a hybrid's calculation of manganese's light (HSE06 ΔSCF on r²SCAN+U's structure, scaled to measurement) gives In2MgN2 (R-3m) a Mn²⁺ emission energy of 1.913 eV.

a hybrid's calculation of manganese's light (HSE06 ΔSCF on r²SCAN+U's structure, scaled to measurement) gives Mg4O5Zn (Cmc21) a Mn²⁺ emission energy of 2.305 eV.

a hybrid's calculation of manganese's light (HSE06 ΔSCF on r²SCAN+U's structure, scaled to measurement) predicts that MgO (Fm-3m) has a Mn²⁺ emission energy of 1.642 eV.

a hybrid's calculation of manganese's light (HSE06 ΔSCF on r²SCAN+U's structure, scaled to measurement) gives Ca4O20Si4SnTi3 (P-1) a Mn²⁺ emission energy of 1.96 eV.

a hybrid's calculation of manganese's light (HSE06 ΔSCF on r²SCAN+U's structure, scaled to measurement) gives Mg2S3Zn (Cc) a Mn²⁺ emission energy of 2.177 eV.

a hybrid's calculation of manganese's light (HSE06 ΔSCF on r²SCAN+U's structure, scaled to measurement) predicts that Mg4SSe2Te (P-4m2) has a Mn²⁺ emission energy of 2.182 eV.

a hybrid's calculation of manganese's light (HSE06 ΔSCF on r²SCAN+U's structure, scaled to measurement) gives ClMg2N (R-3m) a Mn²⁺ emission energy of 1.93 eV.

a hybrid's calculation of manganese's light (HSE06 ΔSCF on r²SCAN+U's structure, scaled to measurement) predicts that Mg3Al2Si3O12 (Ia-3d) has a Mn²⁺ emission energy of 2.169 eV.